Simulation summary

formula	space group	case	experiment	functional	remark	volume [Å³ per atom]
Ti5C3P2	R-3m, rhombohedral	-	-	r2SCAN+SOC	-	12.1
CoPd	Pmma, orthorhombic	+3% biaxial strain in the (001) plane	-	MEAM (force field)	-	13.4
LiNO3	R-3c, rhombohedral	+1% uniaxial strain along [1-100]	-	GGA-PBEsol	-	9.5
InAsS3Se	P1	-	-	GGA-PBEsol	-	25.8
spinel ZnTi2O4	-	+1% biaxial strain in the (111) plane	-	PET-MAD-S 1.6 (machine-learned potential)	-	10.8
Co3Si	P63/mmc	-	-	PET-OMat-S (machine-learned potential)	-	10.6
Ti3MoCo4	R-3m, rhombohedral	-	-	GGA-PBEsol	-	12.8
V2TiSi2C5	P3m1, trigonal	-	-	r²SCAN	-	11.3
H8N2ClF	F-43m, cubic	at 5 GPa	-	PET-MAD-S 1.6+D3(BJ) (machine-learned potential)	-	6.8
Ga3In2SbN3As3	P31m, trigonal	-	-	MACE-MPA-0 (machine-learned potential)	-	21.1
HgZnSe2	Pmc21, orthorhombic	-	-	PET-OMAD-S (machine-learned potential)	-	25.3
NaHCl2	Pnnm, orthorhombic	+1.5% uniaxial strain along [010]	-	HSE	-	21.6
Ag2GeS3	Cc, monoclinic	-1.5% biaxial strain in the (001) plane	unstrained Ag2GeS3 (Cmc21): volume = 22.06 Å³/atom (diffraction)	GGA-PBEsol	-	21.2
Zn2Ta3O8	C2/m	-	-	MACE-MPA-0 (machine-learned potential)	-	12.5
CoAg4Cu5	P3m1	-	-	EAM (force field)	-	14.3
Zn2PbAs3	Cm	-	-	r²SCAN	-	24.9
Fe3In	Fm-3m, cubic	-	-	SevenNet-l3i5 (machine-learned potential)	-	14.0
PbIn2SnO6	R-3, rhombohedral	-	-	HSE	-	15.8
Sr3TiFe2O9	P4/mmm, tetragonal	-1.6% uniaxial strain along [110]	-	r²SCAN	-	11.4
W2Ru5	R-3m	-	-	PET-OMAD-S (machine-learned potential)	-	14.1
RhPt5	P4/mmm	+1.5% biaxial strain in the (001) plane	-	r²SCAN	-	15.2
BaAgN	C2/c, monoclinic	-	-	GGA-PBEsol	-	22.0
Na3PS4	Pmn21, orthorhombic	-	Na3PS4 (P-421c): volume = 21.44 Å³/atom (300 K, diffraction)	HSE	-	26.0
BaPb2Ta2O8	R3m, rhombohedral	-	-	HSE	-	17.3
SnPb2Si13	P-42m	+1.2% biaxial strain in the (001) plane	-	GGA-PBEsol	-	23.1
Pt3Ni4Cu	I4/mmm, tetragonal	at 10 GPa	-	rVV10	doubtful	12.7
CdZnTe2	P-4m2, tetragonal	-	-	GGA-PBEsol	-	31.0
HfNiAgAl	F-43m, cubic	-	-	GGA-PBEsol	-	15.3
Ti2PtSiGe	Cmmm, orthorhombic	-	-	r²SCAN	-	15.2
Sr2TeI2	R-3m, rhombohedral	-	-	SevenNet-0+D3(BJ) (machine-learned potential)	-	40.7
CO2	Pbcn	at 6 GPa	CO2 (Pa-3) at ambient pressure: volume = 14.82 Å³/atom (150 K, diffraction)	rVV10	-	11.0
BaCu2O2	I41/amd, tetragonal	-	volume = 16.48 Å³/atom (diffraction)	CHGNet 0.3.0 (machine-learned potential)	-	16.9